According to DFT (PBEsol), H4 Lu2 S2 Sr1 [#139] (+1% axial strain along [100] at fixed cross-section) (remark: doubtful: the gap is so narrow that the bands may be crossed or inverted) has a computed bandgap of 0.1 eV. At the HISS level, Au1 Hf1 Nb2 [#123] shows a computed bandgap of 0.0 eV. At the hybrid DFT (HSE06) level, Cr1 Na2 Te4 Ti1 [#10] (remark: doubtful) shows a computed bandgap of 0.5 eV. At the hybrid DFT (HSE06) level, Ti4WZn3 [P4/mmm] shows a computed bandgap of 0.0 eV. At the r²SCAN+SOC level, W4Si3Ge5 [Imm2] (at 15 GPa) shows a computed bandgap of 0.0 eV. At the M11 level, Pb2MgSSe2 [Imm2] (+1.5% uniaxial strain along [100]) shows a computed bandgap of 5.4 eV. At the DFT (r2SCAN) level, As1 Au1 Sr2 [#225] (keeping the Ca$_{2}$AuAs lattice) shows a computed bandgap of 0.6 eV. At the GW (G0W0 from r²SCAN) level, Bi1 Cl1 S2 Sr1 [#12] shows a computed bandgap of 3.1 eV. At the BLYP level, Ag1 H5 Rb4 [#166] (keeping the Rb$_{4}$KH$_{5}$ lattice) shows a computed bandgap of 1.1 eV. At the rev-vdW-DF2 level, In2GaAlSb3As [P1] shows a computed bandgap of 0.0 eV. According to DSH+SOC, F3 La3 S1 Se2 [#155] has a computed bandgap of 2.6 eV. At the hybrid DFT (HSE06) level, As4 Au2 Ba3 Zn2 [#164] (+1.5% strain applied along the [1$\bar{1}$00] axis) shows a computed bandgap of 0.2 eV. At the DFT (LDA) level, ordered Si$_{0.125}$Ge$_{0.875}$ [#115] (-3% axial strain along [110] at fixed cross-section) (remark: doubtful: the gap is so narrow that the bands may be crossed or inverted) shows a computed bandgap of 0.1 eV. According to mBEEF, Mg1 S2 Te2 Zn3 [#5] has a computed bandgap of 2.3 eV. At the DFT (PBEsol) level, Cu1 V3 [#65] (at 5 GPa) shows a computed bandgap of 0.0 eV. According to RS-DDH, ilmenite-type ZnSnO$_{3}$ [#148] has a computed bandgap of 4.0 eV. When ZnSnO3 (R-3) is measured, the band gap is 3.7 eV (powder, optical absorption). At the optPBE-vdW level, Mg1 Pt2 Sr1 Zn1 [#119] shows a computed bandgap of 0.0 eV. At the HISS level, Hf1 Nb2 [#189] shows a computed bandgap of 0.0 eV. According to hybrid DFT (HSE06), L12 Pt3Ag [Pm-3m] (+1.6% biaxial strain in the (001) plane) has a computed bandgap of 0.0 eV. According to SCAN+rVV10, Ba6 Ga1 In1 O10 [#121] has a computed bandgap of 0.0 eV. According to LC-ωPBE, As1 Ga6 P2 Sb3 [#156] (+2.4% strain applied along the [0001] axis) has a computed bandgap of 4.4 eV. At the BLYP level, Al2 B1 In1 Sb4 [#82] shows a computed bandgap of 0.5 eV. According to hybrid DFT (HSE06), Cs1 La1 O8 Se2 [#164] (keeping the CsLaS$_{2}$O$_{8}$ lattice) has a computed bandgap of 6.3 eV. At the hybrid DFT (HSE06) level, Ge1 O8 Pb1 Si2 [#71] shows a computed bandgap of 3.6 eV.